Calculated properties

orthorhombic NbKO₃, initial structure: Pm
functional: GGA-PBEsol
formation energy per atom: -2.62 eV atom⁻¹
experimental value: formation enthalpy = -1336 kJ/mol (orthorhombic perovskite, powder, 298 K, oxide melt solution calorimetry with thermochemical cycle)

HfV3C4 (space group C2/m)
functional: revPBE
N(E) within ~0.2 eV of EF: 0.504 states/eV per atom

ilmenite-type SnZnO₃ (space group R3̄)
functional: GGA-PBEsol
remark: doubtful: it includes the strain energy of another functional's geometry
formation energy per atom: -1.41 eV atom⁻¹

orthorhombic NiCo₂B (space group Pnma)
functional: GGA-PBE
net spin moment: 0.64 μB/atom

monoclinic ordered Al₁.₅Ga₀.₅O₃ (space group Cm), biaxial ε∥ = +3%, (010) plane
functional: r²SCAN
average volume per atom: 10.1 Å³/atom

tetragonal CuRu₄Ta₂Ti₃ (space group P4mm), biaxial ε∥ = -0.8%, (001) plane
functional: GGA-PBEsol
N(E) within ~0.2 eV of EF: 0.480 states/eV per atom
E_strain: 2.399 meV atom⁻¹
mean in-plane stress σ∥ (positive = tensile): -3.126 GPa

trigonal ReMo₂SnS₈ (space group P3m1)
functional: PBE+D3(BJ)
average volume per atom: 18.5 Å³/atom

orthorhombic SbNbO₄ (space group Cmmm), at a pressure of 12 GPa
functional: r²SCAN
remark: without LO-TO splitting
highest phonon wavenumber at q = 0 (without LO–TO splitting): 675 cm^-1

Ti2GaC MAX phase (space group P63/mmc), +5.4% shear strain between [0001] and [11-20]
functional: GGA-PBEsol
computed band gap: 0.00 eV

tetragonal ordered Co₂Hf₀.₅Zr₀.₅Si₂ (space group P4/mmm), [110] axis strained uniaxially by +2.4%
functional: r2SCAN+rVV10
N(E) within ~0.2 eV of EF: 0.515 states/eV per atom

rhombohedral AlYO₃ (space group R3̄c), (0001) biaxial strain, ε∥ = +1.5%, ε⊥ = 0
functional: GGA-PBEsol
lowest optical-branch frequency at the BZ center (negative for an imaginary mode): 36.19 cm^-1

monoclinic LiBO₂ (space group P2₁/c)
functional: revTPSS
average volume per atom: 9.2 Å³/atom
experimental value: volume = 9.26 Å³/atom (diffraction)

InAlSb2 (space group P3m1), +2.4% biaxial strain in the (0001) plane, other dimensions held
functional: GGA-PBE
nearest-neighbor distance averaged over all atoms: 2.780 angstrom
shortest Al–neighbor distance in the first coordination shell: 2.725 angstrom
longest center-to-vertex distance in the Al coordination polyhedron: 2.802 angstrom

AlWN2 (space group P-3m1)
functional: GGA-PBEsol
density: 10.80 g/cm³
nearest-neighbor distance averaged over all atoms: 2.058 angstrom
lattice constant a: 2.821 angstrom
lattice parameter c: 5.331 angstrom
mean W-site bond distance (CN = 6): 2.209 angstrom

tetragonal Ti₄LaCa₂NaO₁₂ (space group P4̄2m)
functional: GGA-PBE
electron band mass: 0.69 m_0

fluorite MgF2 (space group Fm-3m)
functional: PBE0
computed band gap: 9.12 eV
experimental value: MgF2 (P42/mnm): optical gap = 11.8 eV (single crystal, approximate one-photon absorption edge)

rhombohedral TaAgO₃ (space group R3̄c)
functional: DFT-LDA
computed minimum vertical band gap: 1.762 eV

tetragonal Pd₆TaSc (space group P4/mmm), [110] axis strained uniaxially by -1.5%
functional: GGA-PBE
computed band gap: 0.00 eV

GaAl2 (space group C2/c), at 16 GPa
functional: PW91
N(E) within ~0.2 eV of EF: 0.347 states/eV per atom

trigonal TiHfCN (space group P3m1)
functional: GGA-PBE
formation energy per atom: -1.15 eV atom⁻¹

zinc-blende AlP (space group F-43m), -4.5% uniaxial strain along [110], other dimensions held
functional: GGA-PBEsol
E_strain: 21.55 meV atom⁻¹
applied uniaxial stress (σ > 0 for tension): -7.708 GPa

LiIO3 (space group P63), +1% biaxial strain in the (0001) plane
functional: PW91
average volume per atom: 13.6 Å³/atom
experimental value: unstrained LiIO3 (P63): volume = 13.44 Å³/atom (diffraction)

rock-salt SrTe (space group Fm-3m), -1.2% uniaxial strain along [001]
functional: HSE
computed minimum vertical band gap: 3.103 eV
experimental value: unstrained SrTe (Fm-3m): smallest direct gap = 3.6 eV (optical spectroscopy)

cubic Cs₂GeCl₆ (space group Fm3̄m), biaxial ε∥ = -1.5%, (001) plane
functional: PBE0@PBE
computed band gap: 4.18 eV